## Ca2MgMoO6 (No. 146)
r²SCAN results
volume: 11.6 Å³ per atom

## TiSe2S (P21/m)
r2SCAN+rVV10 results
volume: 20.6 Å³ per atom

## Ba2SbTe (No. 141), treated as non-magnetic
r²SCAN results
volume: 46.8 Å³ per atom

## marcasite cobalt disulphide
r²SCAN results
volume: 14.4 Å³ per atom
experimental value: CoS2 (Pa-3): volume = 14.16 Å³/atom (295 K, diffraction)

## KVO3 (potassium vanadium trioxide) (No. 57)
r2SCAN+U results
volume: 15.7 Å³ per atom
experimental value: volume = 15.87 Å³/atom (diffraction)

## ordered CuGa0.5Al0.5Se2 (No. 82)
r2SCAN+rVV10 results
volume: 21.4 Å³ per atom

## Ca7MgN (No. 216)
r2SCAN+rVV10 results
volume: 32.9 Å³ per atom

## WOCl3 (tungsten(V) oxytrichloride) (No. 12)
GGA-PBE results
volume: 28.3 Å³ per atom

## La3Rh2Si3 (No. 63)
r²SCAN results
volume: 22.4 Å³ per atom

## LiVPO3F4 (No. 1)
r2SCAN+U results
volume: 13.7 Å³ per atom

## ordered Rb0.5K0.5Te (No. 189)
r2SCAN+rVV10 results
volume: 44.4 Å³ per atom

## CdAs2Te2 (No. 20)
r²SCAN results
volume: 33.6 Å³ per atom

## Cs3Mo2Cl9 (R3m)
r2SCAN+U results
volume: 31.0 Å³ per atom
experimental value: Cs3Mo2Cl9 (P63/mmc): volume = 29.37 Å³/atom (diffraction)

## CuF3 (copper trifluoride) (No. 148)
r2SCAN+rVV10 results
volume: 11.8 Å³ per atom

## NaAlMo2O8 (C2/c)
r²SCAN results
volume: 14.0 Å³ per atom
experimental value: volume = 14.07 Å³/atom (diffraction)

## KAuS (No. 63)
GGA-PBE results
volume: 29.8 Å³ per atom
experimental value: volume = 26.89 Å³/atom (diffraction)